Calculated properties

1. Mo2TiWTe8 in No. 25: rev-vdW-DF2 volume 25.5 Å³ per atom
2. MoReO6 in No. 90: r²SCAN (remark: doubtful: it includes the strain energy of another functional's geometry) formation energy -1.86 eV per atom
3. AlN in Fm-3m: GGA-PBEsol computed band gap 4.55 eV [experiment: AlN (P63mc): band gap 6.1 eV]
4. simple cubic Ge in Pm-3m: PW91 volume 20.6 Å³ per atom [experiment: Ge (Fd-3m): volume 22.63 Å³/atom (298 K, diffraction)]
5. TaZrB2 in No. 123, in the ZrTaC2 lattice: GGA-PBEsol computed band gap 0.00 eV
6. cubic perovskite TiCaO3: HSE03 computed smallest direct gap 3.680 eV [experiment: TiCaO3 (orthorhombic perovskite, Pnma): smallest direct gap 3.5 eV (Gamma-Gamma, approximate)]
7. Ag3Co in No. 25: GGA-PBE net magnetic moment 0.43 μB per atom
8. Bi2SSeTe in No. 160, biaxially strained by +0.5% in the (0001) plane: PBE+D3(BJ) energy relative to the unstrained cell 0.353 meV/atom, mean in-plane stress, positive in tension 0.399 GPa
9. Ag2PdSn in Pmm2: GGA-PBE formation energy -0.17 eV per atom
10. AlNaCs2Cl6 in No. 225: HSE computed smallest direct gap 5.595 eV
11. rock-salt SiC: GGA-PBE density of states within about 0.2 eV of the Fermi level 0.126 states/eV per atom
12. SnVTe4 in No. 10: PBE+D3(BJ) density of states within about 0.4 eV of the Fermi level 0.651 states/eV per atom, largest spin moment on one atom 1.119 μB
13. Mg5HgS3Te3 in P3m1: GGA-PBE formation energy -0.90 eV per atom
14. Cs2Ag2TiSe4 in P42/mcm, on the lattice of Cs2Ag2TiS4: DFT-LDA hole mass (harmonic mean over directions) 0.424 m_e
15. Sc2GeSiO7 in No. 8: DFT-LDA computed smallest direct gap 4.402 eV
16. ordered Hf0.25Ti0.75O2 in No. 12: GW (G0W0@PBE) computed smallest direct gap 3.341 eV
17. CaSrSn2O6 in Amm2: GGA-PBEsol density 5.754 g/cm³, mean distance to the nearest neighbour 2.120 Å, lattice constant a 8.078 Å, lattice constant b 5.705 Å, lattice constant c 5.776 Å, shortest distance from Sn to another atom 2.010 Å
18. Nb2SnSrO6 in No. 123: vdW-DF-C09 density of states within about 0.2 eV of the Fermi level 0.340 states/eV per atom
19. WS2, 2D form, biaxially strained in plane by +4.8%: GGA-PBE ionization potential 5.34 eV
20. GeSi3 in Fmm2: Tersoff (force field) (remark: without LO-TO splitting) highest zone-center phonon frequency 550 cm⁻¹ [experiment: Si0.75Ge0.25 (diamond-type random alloy, Fd-3m): highest zone-centre phonon 502 cm⁻¹ (film, 300 K, Raman scattering)]
21. MoS2, 2D form: HSE03 ionization potential 6.20 eV
22. HfTi2SrO6 in No. 155, under 3 GPa pressure: r²SCAN density of states within about 0.2 eV of the Fermi level 0.298 states/eV per atom, spin polarisation near the Fermi level 79.60 %, largest spin moment on one atom 0.569 μB
23. Cs2GeBrI5 in No. 107: DFT-LDA bulk modulus 18 GPa
24. wurtzite BeO, [0001]–[11-20] shear strain: +3.38%: GGA-PBE mean electronic relative permittivity 3.097 [experiment: unstrained BeO (wurtzite, P63mc): electronic permittivity 3]
25. 4H-SrMnO3 in P63/mmc, -4.5% biaxial strain in the (0001) plane: GGA-PBE (remark: not the ground state) largest spin moment on one atom 2.640 μB, energy relative to the unstrained cell 46.10 meV/atom, mean in-plane stress, positive in tension -14.40 GPa [experiment: unstrained SrMnO3 (Pm-3m): ordered moment 2.6 μB (for Mn, 77 K, neutron diffraction)]
26. Li2ReNi3O8 in R-3m: PBE+U largest spin moment on one atom 1.650 μB
27. Ag2O3 in Fdd2, +2.4% uniaxial strain along [001], other dimensions held: GGA-PBE hole mass (harmonic mean over directions) 3.534 m_e, energy relative to the unstrained cell 0.982 meV/atom, uniaxial stress, positive in tension 1.354 GPa
28. V3Sb2Se3 in No. 189, under uniaxial strain of -1.2% in the [0001] direction: DFT-LDA density of states within about 0.2 eV of the Fermi level 0.784 states/eV per atom, spin polarisation near the Fermi level 51.70 %, largest spin moment on one atom 1.467 μB
29. ZnFe2ZrEr in No. 136: GGA-PBE formation energy -0.10 eV per atom
30. In5Sb4Bi in No. 160, (0001) biaxial strain, ε_∥ = +2.4%, ε_⊥ = 0: PET-OMat-S+D3(BJ) (machine-learned potential) energy relative to the unstrained cell 12.12 meV/atom, mean in-plane stress, positive in tension 2.051 GPa
31. CrTiCN in P4/mmm: MACE-MPA-0 (machine-learned potential) formation energy -0.86 eV per atom
32. Sn2ZrTiO6 in Pmm2, on the lattice of Pb2ZrTiO6: HSE computed smallest direct gap 2.699 eV